DFT results

compound; space group; system; measured; functional; result
Y4Pd12P; Im-3m; (211) surface; -; r2SCAN meta-GGA; workfunction 3.83 eV
Cd₄TeSe₃; P-43m; -; -; r2SCAN+rVV10; lowest E_f (antisite pair) 4.45 eV
TaO(AsO₄); Pnma; -; -; r2SCAN meta-GGA; "ρ_calc 5.05 g/cm^3; energy relative to competing phases 9 meV/atom; E_coh 5.79 eV atom⁻¹"
PbTeO3; P41; (100) surface; -; r2SCAN+rVV10; IP 5.88 eV
melilite-type Ba₂CuGe₂O₇; -; -; -; HSE06 hybrid DFT; "largest atomic magnetic moment 0.77 μ_B; spontaneous magnetization 0.00 T; energy of the lowest non-ferromagnetic order relative to the ferromagnetic state -1 meV per magnetic atom"
Zn₄OS₃; P-43m; -; -; r2SCAN meta-GGA; incompressibility 91 GPa
BaIrAs₂; Cmcm; -; -; r2SCAN+rVV10; net magnetic moment μ 0.00 μB per atom
Ni₃Ge₄ (310); C2/m; spin polarization neglected; -; r2SCAN meta-GGA; surface energy σ 1.16 J m-2
LaAgOSe (102); P4/nmm; -; -; r2SCAN meta-GGA; IP 4.25 eV
silver thiophosphate (Ag₃PS₄); Pmn2₁; -; -; HSE06 with spin-orbit coupling where it matters, at 300 K; density of states effective mass of holes calculated with the HSE06 hybrid functional 1.11 m0
pyrochlore bismuth stannate; Fd-3m; -; -; HSE06 hybrid DFT; E_form -1.42 eV atom⁻¹
Ba₄Nb₂O₉; P321; -; -; r2SCAN meta-GGA; E_form -3.17 eV atom⁻¹
Sc₃SbTe₂; Cmcm; -; -; r2SCAN+rVV10; "G-modulus 42 GPa; modulus of elasticity 106 GPa"
stishovite (SiO2); P42/mnm; -; optical gap 8.75 eV (single crystal, 290 K, optical absorption threshold); GW (G₀W₀@r2SCAN); theoretical Eg 9.14 eV
FeRh₃Sb₈; P2/m; -; -; r2SCAN meta-GGA; "largest atomic magnetic moment 2.08 μ_B; spontaneous magnetization 0.00 T; magnitude of the spin polarisation P at the Fermi energy 0.00 %; energy of the lowest non-ferromagnetic order relative to the ferromagnetic state -6 meV per magnetic atom"
ferrite (iron); -; (321) slab; Fe (bcc, Im-3m): mean surface energy 2.1 J/m²; r2SCAN meta-GGA; surface energy σ 2.61 J m-2